DFT (r2SCAN) run on hexagonal ScAl3C3 (space group P63/mmc, No. 194), -1% [0001] uniaxial strain finished: volume = 11.5 Å³/atom; vs experimental value: unstrained ScAl3C3 (P63/mmc): volume 11.68 Å³/atom (diffraction)
HSE06@PBE run on rhombohedral zinc chloride (ZnCl2) (space group R-3m, No. 166), at p = 0.5 GPa finished: theoretical smallest direct gap = 5.776 eV
PBE+D3(BJ) run on monoclinic GaTaTe4 (space group P2/m, No. 10) finished: mean distance from the Ta site to its 6 nearest neighbours = 2.779 Å
PW91 run on orthorhombic Na2FeO3 (space group Cmc21, No. 36) finished: net magnetic moment = 0.00 μB/atom
revTPSS run on Pt3NiGe2Si2 (space group Pm) (remark: doubtful: it includes the strain energy of another functional's geometry) finished: formation energy = -0.57 eV/atom
WC run on tetragonal Sr2MnO4 (space group I4/mmm, No. 139) (remark: doubtful: it includes the strain energy of another functional's geometry) finished: formation energy = -2.73 eV/atom
PBE+D3(BJ) run on trigonal V2W2SSe7 (space group P3m1, No. 156) finished: density of states within about 0.4 eV of the Fermi level = 0.276 states/eV per atom, spin polarisation near the Fermi level = -17.14 %, largest spin moment on one atom = 0.764 μB
PET-MAD-S 1.6 (machine-learned potential) run on orthorhombic SrPbZrTiO6 (space group Pmm2, No. 25), -3% [001] uniaxial strain finished: energy relative to the unstrained cell = 4.648 meV/atom, uniaxial stress, positive in tension = -4.152 GPa
PBE+U run on monoclinic Hg4CoO5 (space group C2/m, No. 12) finished: net magnetic moment = 0.29 μB/atom
DFT (LDA) run on rhombohedral FeCo3S8 (space group R-3, No. 148), +1% isotropic strain within the (0001) plane finished: theoretical band gap = 0.00 eV
optB88-vdW run on orthorhombic NiCo2B (space group Pnma, No. 62), +2.25% isotropic strain within the (001) plane finished: density of states within about 0.4 eV of the Fermi level = 1.046 states/eV per atom, spin polarisation near the Fermi level = -50.70 %, largest spin moment on one atom = 1.103 μB
MACE-MPA-0 (machine-learned potential) run on W2MoSi6 (space group C222) finished: bulk modulus = 303 GPa
MACE-MPA-0 (machine-learned potential) run on tetragonal CaCu2O2 (space group I41/amd, No. 141), -0.8% [110] uniaxial strain finished: energy relative to the unstrained cell = 0.165 meV/atom, uniaxial stress, positive in tension = -0.492 GPa
PBE0+SOC run on NiAs-type barium oxide (space group P63/mmc, No. 194), +1% isotropic strain within the (0001) plane finished: theoretical smallest direct gap = 4.548 eV; vs experimental value: unstrained BaO (NaCl type, Fm-3m): smallest direct gap 3.98 eV (single crystal, 2 K, direct gap at X point)
vdW-DF-cx run on AuCrTe2 (space group P-3m1) finished: density of states within about 0.2 eV of the Fermi level = 0.368 states/eV per atom, mean Fermi velocity = 5.209 10⁵ m/s, spin polarisation near the Fermi level = 25.62 %, largest spin moment on one atom = 3.122 μB
DFT (PBEsol) run on orthorhombic GeSiO4 (space group Cmmm, No. 65) finished: mean electron effective mass = 0.33 m_e
DFT (LDA) run on Fe2PtNi (space group P2/m) finished: formation energy = -0.02 eV/atom
Stillinger-Weber (force field) run on orthorhombic CdHgZnSe3 (space group Imm2, No. 44), -1.5% [100] uniaxial strain finished: volume = 25.9 Å³/atom
DFT (r2SCAN) run on trigonal Cd4Hg2SeS5 (space group P3m1, No. 156), +3% isotropic strain within the (11-20) plane finished: theoretical band gap = 0.36 eV
SevenNet-l3i5 (machine-learned potential) run on HfPtSi (space group F-43m), on the lattice of HfNiSi (remark: without LO-TO splitting) finished: highest zone-center phonon frequency = 337 cm-1
DFT (LDA) run on manganese titanate-I (remark: doubtful) finished: mean electron effective mass = 2.47 m_e
DFT (LDA) run on Mg2SnSiN4 (space group C2), at 4 GPa finished: theoretical band gap = 2.50 eV
DFT (PBE) run on trigonal selenium finished: shear modulus (Hill average) = 6.42 GPa, Young's modulus (Hill average) = 15.72 GPa, elastic constant C11 = 7.68 GPa, elastic constant C12 = 2.54 GPa, elastic constant C13 = 9.35 GPa; vs experimental value: shear modulus 9 GPa, Young's modulus 23.4 GPa (hexagonal, isotropic average of single-crystal elastic constants, ultrasonics), C11 18.6 GPa (trigonal, single crystal, 298 K), C12 6.6 GPa (single crystal), C13 26.2 GPa (hexagonal, single crystal, 300 K)
DFT (PBEsol) run on PbVN2 (space group R-3m), at 12 GPa finished: volume = 11.7 Å³/atom
MACE-MPA-0 (machine-learned potential) run on tetragonal AlBP2 (space group P-4m2, No. 115) finished: shear modulus (Hill average) = 41.82 GPa, Young's modulus (Hill average) = 106.8 GPa, elastic constant C11 = 127.6 GPa, elastic constant C12 = 30.77 GPa, elastic constant C13 = 64.87 GPa, elastic constant C33 = 165.6 GPa
LDA+U run on tetragonal K2MgCrF6 (space group I4/mmm, No. 139), at p = 10 GPa finished: largest spin moment on one atom = 3.050 μB
DFT (LDA) run on orthorhombic Pb3TiZr2O9 (space group Cmmm, No. 65) (remark: doubtful) finished: hole mass (harmonic mean over directions) = 0.440 m_e
rev-vdW-DF2 run on CdI2-type cobalt(II) bromide finished: net magnetic moment = 0.99 μB/atom
EAM (force field) run on trigonal AgCuPt (space group P3m1, No. 156) (remark: without LO-TO splitting) finished: highest zone-center phonon frequency = 207 cm-1
rSCAN run on BiSbTe3, freestanding sheet, under an in-plane biaxial strain of +3% finished: ionization energy = 5.48 eV
vdW-DF-cx run on rhombohedral LiBi6Se8 (space group R-3, No. 148) finished: density of states within about 0.4 eV of the Fermi level = 0.417 states/eV per atom
DFT (PBE) run on orthorhombic SmNiCu4Al7 (space group Imm2, No. 44) finished: formation energy = -0.38 eV/atom